Calculated properties

When WTa (Cmmm) is calculated with WC, the mean density of states in a window of roughly ±0.2 eV centred on E$_F$ is 0.701 states/eV per atom and the mean Fermi velocity ⟨v$_F$⟩ is 6.771 10⁵ m/s.
As measured, unstrained PdCo (phase not stated) has an ordered moment of 1.97 μB (for Co, neutron diffraction). When PdCo (R$\bar{3}$m) (uniaxially strained by +1% along [0001]) is calculated with GGA-PBE, the mean density of states in a window of roughly ±0.2 eV centred on E$_F$ is 1.071 states/eV per atom, the mean Fermi velocity ⟨v$_F$⟩ is 3.631 10⁵ m/s, the DOS spin polarization near E$_F$ is -73.25 % and the maximum spin magnetic moment on a single atom is 1.971 μB.
When AgIrW$_2$ (Pmm2) is calculated with GGA-PBE, the mean density of states in a window of roughly ±0.2 eV centred on E$_F$ is 0.681 states/eV per atom, the mean Fermi velocity ⟨v$_F$⟩ is 3.876 10⁵ m/s, the Voigt–Reuss–Hill shear modulus is 117.8 GPa, the Hill-averaged Young's modulus is 307.9 GPa, the isotropically averaged Drude plasma energy is 4.636 eV and the direction-averaged ρλ is 10.34 10⁻¹⁶ Ω m².
We ran GGA-PBE on Ge$_2$ZrNbO$_6$ (Pmm2) and found that its mean density of states in a window of roughly ±0.2 eV centred on E$_F$ is 0.216 states/eV per atom.
We ran r2SCAN+rVV10 on Ag$_2$Sc (I4/mmm) (uniaxially strained by +1.5% along [110]) and found that its mean density of states in a window of roughly ±0.2 eV centred on E$_F$ is 0.388 states/eV per atom.
When Co$_3$GeSi$_2$ (Cmmm) ((010) in-plane biaxial strain of +1%) is calculated with GGA-PBEsol, the mean density of states in a window of roughly ±0.2 eV centred on E$_F$ is 0.869 states/eV per atom, the DOS spin polarization near E$_F$ is -52.56 %, the maximum spin magnetic moment on a single atom is 0.559 μB, the energy difference ΔE with respect to the unstrained lattice is 1.481 meV/atom and the average in-plane stress (tensile positive) is 2.108 GPa.
When Ir$_4$YSrC$_4$ (F222) (P = 4 GPa) is calculated with GGA-PBE, the mean density of states in a window of roughly ±0.2 eV centred on E$_F$ is 0.414 states/eV per atom.
In experiments on unstrained CoFe (Pm-3m), the ordered moment is 2.9 μB (for Fe, ordered alloy, neutron diffraction and magnetometer). When B2 CoFe (Pm-3m) (-3% uniaxial strain along [110]) is calculated with WC, the mean density of states in a window of roughly ±0.2 eV centred on E$_F$ is 0.732 states/eV per atom, the mean Fermi velocity ⟨v$_F$⟩ is 3.427 10⁵ m/s, the DOS spin polarization near E$_F$ is -61.34 % and the maximum spin magnetic moment on a single atom is 2.766 μB.
We ran LDA on SnCdO$_2$ (P4/nmm) (in the MgSnO$_2$ lattice) and found that its mean density of states in a window of roughly ±0.2 eV centred on E$_F$ is 0.193 states/eV per atom.
When MoTaS$_4$ (P$\bar{6}$m2) ((0001) in-plane biaxial strain of -1.2%) is calculated with PBE+D3(BJ), the mean density of states in a window of roughly ±0.2 eV centred on E$_F$ is 0.387 states/eV per atom, the energy difference ΔE with respect to the unstrained lattice is 4.811 meV/atom and the average in-plane stress (tensile positive) is -3.386 GPa.
We ran GGA-PBEsol on MoMg$_2$C$_2$F (P$\bar{6}$m2) (in the Mg$_2$MoN$_2$F lattice) and found that its mean density of states in a window of roughly ±0.2 eV centred on E$_F$ is 0.527 states/eV per atom.
When PtTe2 (P-3m1) is calculated with LDA, the mean density of states in a window of roughly ±0.2 eV centred on E$_F$ is 0.438 states/eV per atom.
We ran AM05 on VHfCSi (R3m) and found that its mean density of states in a window of roughly ±0.2 eV centred on E$_F$ is 0.751 states/eV per atom, its mean Fermi velocity ⟨v$_F$⟩ is 2.678 10⁵ m/s, its DOS spin polarization near E$_F$ is -5.39 % and its maximum spin magnetic moment on a single atom is 0.331 μB.
When ReNbS$_4$ (P$\bar{6}$m2) is calculated with GGA-PBEsol, the mean density of states in a window of roughly ±0.2 eV centred on E$_F$ is 0.730 states/eV per atom.
We ran GGA-PBE on GeSi$_3$C$_3$Sn (P3m1) (uniaxially strained by +1.6% along [11$\bar{2}$0]) and found that its mean density of states in a window of roughly ±0.2 eV centred on E$_F$ is 0.122 states/eV per atom, its energy difference ΔE with respect to the unstrained lattice is 2.291 meV/atom and its axial stress under uniaxial loading (tensile positive) is 3.257 GPa.
When WRh (P-6m2) is calculated with LDA, the mean density of states in a window of roughly ±0.2 eV centred on E$_F$ is 0.816 states/eV per atom, the mean Fermi velocity ⟨v$_F$⟩ is 5.090 10⁵ m/s, the Voigt–Reuss–Hill shear modulus is 122.2 GPa, the Hill-averaged Young's modulus is 326.8 GPa, the C11 is 466.2 GPa and the C12 is 304.7 GPa.
We ran GGA-PBE on Zr$_2$CN (P4/mmm) and found that its mean density of states in a window of roughly ±0.2 eV centred on E$_F$ is 0.255 states/eV per atom and its mean Fermi velocity ⟨v$_F$⟩ is 7.973 10⁵ m/s.
When WNb2C3 (P-3m1) (-1% biaxial strain in the (0001) plane) is calculated with GGA-PBE, the mean density of states in a window of roughly ±0.2 eV centred on E$_F$ is 0.414 states/eV per atom, the energy difference ΔE with respect to the unstrained lattice is 4.198 meV/atom and the average in-plane stress (tensile positive) is -5.834 GPa.
When TiPt (Pm$\bar{3}$m) (in the NiTi lattice) is calculated with rSCAN, the mean density of states in a window of roughly ±0.2 eV centred on E$_F$ is 1.148 states/eV per atom and the mean Fermi velocity ⟨v$_F$⟩ is 4.785 10⁵ m/s.
Experiment gives NbN (hexagonal epsilon-NbN, P63/mmc) a shear modulus of 200.5 GPa (ceramic, 300 K, ultrasonic interferometry). Experiment gives NbN (ε, hexagonal, P63/mmc) a Young's modulus of 480 GPa. We ran r²SCAN on WC-type NbN (P-6m2) and found that its mean density of states in a window of roughly ±0.2 eV centred on E$_F$ is 0.084 states/eV per atom, its Voigt–Reuss–Hill shear modulus is 227.3 GPa, its Hill-averaged Young's modulus is 555.1 GPa, its C11 is 602.4 GPa, its C12 is 214.4 GPa and its C13 is 138.0 GPa.
We ran GGA-PBE on NiSi (P6$_3$/mmc) (wurtzite starting geometry) and found that its mean density of states in a window of roughly ±0.2 eV centred on E$_F$ is 0.475 states/eV per atom.
We ran r²SCAN on Mo3Cr3Si2 (R32) (-3% uniaxial strain along [0001]) and found that its mean density of states in a window of roughly ±0.2 eV centred on E$_F$ is 0.586 states/eV per atom, its energy difference ΔE with respect to the unstrained lattice is 13.43 meV/atom and its axial stress under uniaxial loading (tensile positive) is -11.02 GPa.
When AgAl (Pm) is calculated with GGA-PBEsol, the mean density of states in a window of roughly ±0.2 eV centred on E$_F$ is 0.282 states/eV per atom.
We ran PW91 on Zr$_2$CIn MAX phase and found that its mean density of states in a window of roughly ±0.2 eV centred on E$_F$ is 0.296 states/eV per atom.